Calculated properties

Q: What does evGW0@r2SCAN give for MgGa2SiAs4 [Aem2, no. 39]?
A: The theoretical VBM–CBM gap is 1.17 eV.

Q: What does TPSSh give for Hg2MgZnSe4 [Aem2, no. 39]?
A: The theoretical VBM–CBM gap is 1.02 eV.

Q: What does GAM give for Ta8BP3 [P422, no. 89]?
A: The theoretical VBM–CBM gap is 0.00 eV.

Task: estimate the HSE06 hybrid DFT result for ZnGa2Po4 [C2, no. 5].
Answer: theoretical VBM–CBM gap 0.75 eV

Task: estimate the HSE06 hybrid DFT result for FeCoNi6 [P4/mmm, no. 123].
Answer: theoretical VBM–CBM gap 0.00 eV

Task: estimate the DD-r2SCANH result for CaLa2GeO6 [R-3, no. 148].
Answer: theoretical VBM–CBM gap 7.12 eV

Task: estimate the DFT (PBEsol) result for Ba2Ag2Zn4GaPb [C2, no. 5].
Answer: theoretical VBM–CBM gap 0.00 eV

Task: estimate the OFR2 result for Hf2V6SiGe3 [C2, no. 5].
Answer: theoretical VBM–CBM gap 0.00 eV

Task: estimate the DFT-LDA result for C6H12Se2 [P-1, no. 2].
Answer: theoretical VBM–CBM gap 1.67 eV

Q: What does HSE06 hybrid DFT give for TiNb3C2P2 [P3m1]?
A: The theoretical VBM–CBM gap is 0.00 eV.

Q: What does MN15 give for KrF3 [P21/c, no. 14]?
A: The theoretical VBM–CBM gap is 6.64 eV.

Task: estimate the HSE06 hybrid DFT result for cobalt chloride [P-3m1, no. 164].
Answer: theoretical VBM–CBM gap 4.08 eV
In the lab, CoCl2 (R-3m) shows an optical gap of 3.35 eV (single crystal, charge-transfer absorption edge).

Q: What does DFT (PBEsol) give for CrBi4Te7 [C2/m, no. 12] (ε_biax = -0.8% in the (010) plane)?
A: The theoretical VBM–CBM gap is 0.00 eV.

Q: What does r2SCAN+D3(BJ) give for tetragonal CHN (at 0.5 GPa)?
A: The theoretical VBM–CBM gap is 6.99 eV.

Q: What does DFT-LDA give for TaPt2S2Se4 [P3m1] (-1% uniaxial strain along [11-20])?
A: The theoretical VBM–CBM gap is 0.00 eV.

Q: What does HSEsol give for Mg3Y4Ag [P4/mmm, no. 123]?
A: The theoretical VBM–CBM gap is 0.00 eV.